Computed values

CdMgTe2 [P-4m2], +2.4% biaxial strain in (001), no Poisson relaxation by evGW0@r²SCAN -> computed direct band gap 2.562 eV
lutetium hafnate pyrochlore by HSE06 -> computed direct band gap 4.242 eV
2H-CuYO2 [P63/mmc], pressurized to 5 GPa by AM05 -> computed direct band gap 2.850 eV
Zn2MgO3 [Imm2] by HISS -> computed direct band gap 4.136 eV [expt.: Zn2MgO3 (alloy, P63mc): band gap = 3.99 eV (film, optical transmission)]
MgNiTh2N4 [Pmm2], +1.5% shear strain between [001] and [100] by HSE12s (remark: doubtful) -> computed direct band gap 1.743 eV
Ac2SeSBr2 [P-4m2], biaxial ε_∥ = +1.5%, (001) plane by r²SCAN+D3(BJ) -> computed direct band gap 3.602 eV
ScZnAsO [P4/nmm] by PBEsol -> computed direct band gap 1.020 eV
InScYN3 [P3m1], -2.25% biaxial strain in (10-10), no Poisson relaxation by DD-RSH-CAM -> computed direct band gap 3.178 eV
tetragonal barium dioxide [I4/mmm], uniaxial strain ε = +0.75% along [110] by r²SCAN+D4 -> computed direct band gap 2.723 eV
YO2 [C2/m] by r2SCAN -> computed direct band gap 4.468 eV
TeSe3O [P1], +2% biaxial strain in (010), no Poisson relaxation by AM05 -> computed direct band gap 1.558 eV
Ge3Si [R3m], +2% biaxial strain in (0001), no Poisson relaxation by GW (G0W0@HSE06) -> computed direct band gap 0.871 eV
NiAs-type magnesium selenide, biaxial ε_∥ = +3%, (0001) plane by WC -> computed direct band gap 1.867 eV [expt.: unstrained MgSe (zincblende, F-43m): band gap = 4.0 eV]
Pt2IBr3 [P1], -1% biaxial strain in the (001) plane by HSE06 -> computed direct band gap 2.494 eV
Sc2S2Se [Immm], uniaxial strain ∥ [001]: +2%, transverse dimensions constant by M06 -> computed direct band gap 3.287 eV
Li2CdSnS4 [I-42m] by PBEsol -> computed direct band gap 1.836 eV [expt.: Li2CdSnS4 (Pmn21): band gap = 3.26 eV (powder, diffuse reflectance)]
Sn2AgCuSc2S6 [Cm], uniaxial strain ε = +1% along [100] by GW (G0W0@r²SCAN) -> computed direct band gap 2.354 eV
Pb3Si5 [I-42m] by HSE06 (remark: doubtful) -> computed direct band gap 0.254 eV
methane (CH4) [I-43m] by HSE06+D3 -> computed direct band gap 9.450 eV
Na2GeBr2Cl2 [Cmmm], +3% uniaxial strain along [010] by PBE0 -> computed direct band gap 4.559 eV
tetragonal strontium molybdate(VI) by HSE06 -> computed direct band gap 5.221 eV
chalcopyrite CuBS2, uniaxial strain ε = -0.5% along [110] by HSE06 -> computed direct band gap 2.808 eV [expt.: CuBS2 (I-42d): optical gap = 3.61 eV (at an unstated temperature, by diffuse reflectance, on a powder)]
MgZn3O4 [P-43m] by MN15 -> computed direct band gap 4.779 eV [expt.: MgZn3O4 (alloy, P63mc): band gap = 3.83 eV (film, optical absorption)]
baria (BaO) [P63/mmc] by HISS -> computed direct band gap 4.094 eV [expt.: BaO (NaCl type, Fm-3m): smallest direct gap = 3.98 eV (single crystal, 2 K, direct gap at X point)]